Computed values

PBEsol predicts that Ta5Nb2Ru7 (space group P4/mmm) (+3% biaxial strain in the (001) plane) has a volume of 15.9 Å³ per atom.
HSE06 gives ordered InP₀.₅As₀.₂₅Sb₀.₂₅ (space group P4̄m2) (at a pressure of 4 GPa) a calculated smallest direct gap of 0.753 eV.
PBEsol gives SrBa₂F₆ (space group P3̄m1) (strained +3.38% in shear between [0001] and [112̄0]) a mean distance to the nearest neighbour of 2.551 Å, a shortest distance from F to its first shell of neighbours of 2.464 Å and a longest distance from F to its first shell of neighbours of 3.107 Å.
PBE+U predicts that RbKNiF5 (space group Cmcm) has a largest spin moment on one atom of 1.000 μB.
PBEsol predicts that MgZnO2 (space group P3m1) (remark: doubtful: the differences between the cells may be largely numerical noise or rounding) has an electron effective mass of 0.25 electron masses.
PBE predicts that bcc lanthanum (at a pressure of 4 GPa) has a density of states within about 0.2 eV of the Fermi level of 2.552 states/eV per atom and a mean Fermi velocity of 3.451 10⁵ m/s.
LDA gives PbTiO₄ (space group Cmmm) (under biaxial strain of -1.2% in the (001) plane) a volume of 11.7 Å³ per atom.
PBE+D3(BJ) predicts that TaPt3Se8 (space group P2/m) (+3.6% biaxial strain in the (100) plane, other dimensions held) (remark: doubtful: the average over energy may be far from the value at the Fermi level itself, and can even change the other way) has a density of states within about 0.4 eV of the Fermi level of 0.383 states/eV per atom.
vdW-DF-C09 gives ordered Zr₀.₅Ti₀.₅C (space group Pmmn) a volume of 11.4 Å³ per atom.
LDA gives ordered InSb₀.₇₅P₀.₂₅ (space group P4̄3m) a bulk modulus of 51 GPa.
BLYP gives ordered MgS₀.₅Se₀.₅ (space group P3m1) a calculated band gap of 2.79 eV.
PET-MAD-S 1.6 (machine-learned potential) gives ordered In₀.₅Ga₀.₅P₀.₅As₀.₅ (space group P3m1) (-2% uniaxial strain parallel to [0001]) a volume of 24.0 Å³ per atom.
rev-vdW-DF2 gives AlB₃N₂P₂ (space group P3m1) a lattice constant a of 3.057 Å, a lattice constant c of 13.68 Å, a density of 2.242 g/cm³ and a mean distance to the nearest neighbour of 1.765 Å.
As measured, InSb (F-43m) has a density of 5.775 g/cm³ (cubic, 300 K) and a = 6.48 Å (cubic). PBEsol gives zinc-blende indium antimonide a density of 5.666 g/cm³, a mean distance to the nearest neighbour of 2.824 Å, a lattice constant a of 6.521 Å and a mean distance from the In site to its 4 nearest neighbours of 2.824 Å.
PBE gives K₆ZnSe₄ (space group P6₃mc) (at a pressure of 1 GPa) an electron effective mass of 0.29 electron masses.
As measured, Nb (Im-3m) has a volume of 18.56 Å³/atom (diffraction). PBE gives hexagonal close-packed niobium a volume of 18.9 Å³ per atom.
PBE gives BeSiAs2 (space group P-6m2) a density of states within about 0.2 eV of the Fermi level of 0.496 states/eV per atom and a mean Fermi velocity of 6.862 10⁵ m/s.
PBEsol predicts that niobium phosphide (NbP) (space group P6₃/mmc) has a volume of 15.5 Å³ per atom.
In experiments on unstrained Al (Fm-3m), the volume is 16.41 Å³/atom (diffraction). EAM (force field) gives Al (space group Fm-3m) (+1% uniaxial strain along [111]) a volume of 16.5 Å³ per atom.
PET-OMat-S+D3(BJ) (machine-learned potential) predicts that TiSiC₂ (space group P3m1) has an elastic constant C44 of 42.70 GPa, a Poisson's ratio (Hill average) of 0.317, a longitudinal speed of sound in a polycrystal of 8.926 km/s, a transverse speed of sound in a polycrystal of 4.621 km/s and an elastic Debye temperature of 680.8 K.
PBE+D3(BJ) predicts that WMoS4 (space group P-6m2) (at 3 GPa) has a volume of 16.5 Å³ per atom.
PBE+D3(BJ) gives 1T-hafnium diselenide a volume of 24.3 Å³ per atom.
PBEsol gives Ag₂PdSn (space group Pm) a volume of 17.2 Å³ per atom.
PBEsol predicts that TaNbO5 (space group Pm) (-2% biaxial strain in the (001) plane) has a longest distance from O to its first shell of neighbours of 2.169 Å and a strain normal to the (001) plane of 1.254 %.
PBEsol gives AgAuRe₂O₈ (space group I4̄) a calculated band gap of 1.16 eV.
r2SCAN gives ScAl₂N₃ (space group P3m1) (remark: doubtful: it includes the strain energy of another functional's geometry) a formation energy of -1.58 eV per atom.
r2SCAN predicts that La2Co3 (space group Cmce) (+1% uniaxial strain along [100]) has a magnetic moment of 0.65 μB per atom.
PET-MAD-S 1.6 (machine-learned potential) gives TlVC₂ (space group R3m) a volume of 14.6 Å³ per atom.
r2SCAN predicts that Pb₂Cd₂SnTe₅ (space group R3m) (under biaxial strain of -1.5% in the (0001) plane) has a volume of 31.0 Å³ per atom.
PET-OMat-S (machine-learned potential) predicts that HfMoN₂ (space group P3m1) has a volume of 11.1 Å³ per atom.
PBE gives ferric titanate (Fe₂TiO₅) (space group Cmc2₁) (+1.5% uniaxial strain parallel to [100]) a magnetic moment of 0.00 μB per atom.
CHGNet 0.3.0 (machine-learned potential) predicts that copper gallium sulfide (CuGaS₂) (space group P4/mmm) (under uniaxial strain of +3% in the [001] direction, other dimensions fixed) has an energy relative to the unstrained cell of 8.047 meV/atom and a uniaxial stress, positive in tension of 4.648 GPa.